Calculated properties

Calculations on YCu3Ti4O12 in Im-3 with r²SCAN+U yield a volume of 10.2 Å³ per atom.
Calculations on Ce3AlCrS7 in #173 with r2SCAN yield a volume of 22.5 Å³ per atom.
Calculations on Mg2Cu2Si in #15 with r2SCAN yield a volume of 15.3 Å³ per atom.
Calculations on ScNi2Cu in #139 with r2SCAN yield a volume of 12.8 Å³ per atom.
With r²SCAN+U+rVV10, we obtain for CrI2F2 in Cmmm a volume of 23.5 Å³ per atom.
Calculations on yttrium dicarbide (YC2) in #12 with r2SCAN yield a volume of 13.2 Å³ per atom. Measurements on YC2 (I4/mmm) find a volume of 13.95 Å³/atom (diffraction).
With r²SCAN+rVV10, we obtain for KTlPu2Br8 in #10 a volume of 37.4 Å³ per atom.
With r2SCAN, we obtain for GdPS4 in I41/acd a volume of 23.3 Å³ per atom. In experiments on it, the volume is 22.82 Å³/atom (diffraction).
Calculations on W2NI8 in #2 with r²SCAN+U+rVV10 yield a volume of 34.3 Å³ per atom.
With r2SCAN, we obtain for BaCa4Mg in #51 a volume of 44.1 Å³ per atom.
Calculations on Mg8Au2Ga in C2/m with r2SCAN yield a volume of 19.9 Å³ per atom.
With r2SCAN, we obtain for RhGe4P4 in #1 a volume of 18.6 Å³ per atom.
Calculations on Cu3Fe4CmO12 in Im-3 with r²SCAN+U yield a volume of 10.1 Å³ per atom.
Calculations on Sc5MgIn4 in #47 with r2SCAN yield a volume of 22.5 Å³ per atom.
Calculations on MoSe4Cl in P-1 with r²SCAN+rVV10 yield a volume of 24.2 Å³ per atom.
Calculations on HoRu2P2 in #139 with r2SCAN yield a volume of 15.4 Å³ per atom.
With r2SCAN, we obtain for SrCa2RhO6 in P21/c a volume of 13.5 Å³ per atom.
With r2SCAN, we obtain for Sr2Ga2Ge3 in #63 a volume of 23.8 Å³ per atom.
With r²SCAN+rVV10, we obtain for Cs2N2Te in #166 a volume of 34.7 Å³ per atom.
With r2SCAN, we obtain for KTl3Be2F8 in P-3m1 a volume of 16.5 Å³ per atom.
With r2SCAN, we obtain for TlAgCd2F8 in #47 a volume of 13.6 Å³ per atom.
With r2SCAN, we obtain for C14 Laves phase PrMn2 a volume of 21.8 Å³ per atom.
Calculations on K2SnSi3O9 in R3 with r2SCAN yield a volume of 14.8 Å³ per atom. In experiments on K2SnSi3O9 (P63/m), the volume is 13.75 Å³/atom (diffraction).
Calculations on Ca2Pt2In3Ge in #8 with r2SCAN yield a volume of 21.6 Å³ per atom.
Calculations on Ag2MnSnS4 in #82 with r2SCAN yield a volume of 23.6 Å³ per atom.
Calculations on C16H18O3 in P21 with r²SCAN+rVV10 yield a volume of 8.1 Å³ per atom.
With r2SCAN, we obtain for Ti5Ru6Sb in #71 a volume of 14.7 Å³ per atom.
With r2SCAN, we obtain for BaMgGaAl2 in #44 a volume of 24.5 Å³ per atom.
With r2SCAN, we obtain for TlV3S5 in #12 a volume of 19.2 Å³ per atom.
With r2SCAN, we obtain for SrCu4S3 in Cmcm a volume of 17.1 Å³ per atom.
With r2SCAN, we obtain for La4Pt3Ga in #25 a volume of 26.0 Å³ per atom.
With r2SCAN, we obtain for Hf2Co3Si4 in Pbcn a volume of 13.0 Å³ per atom.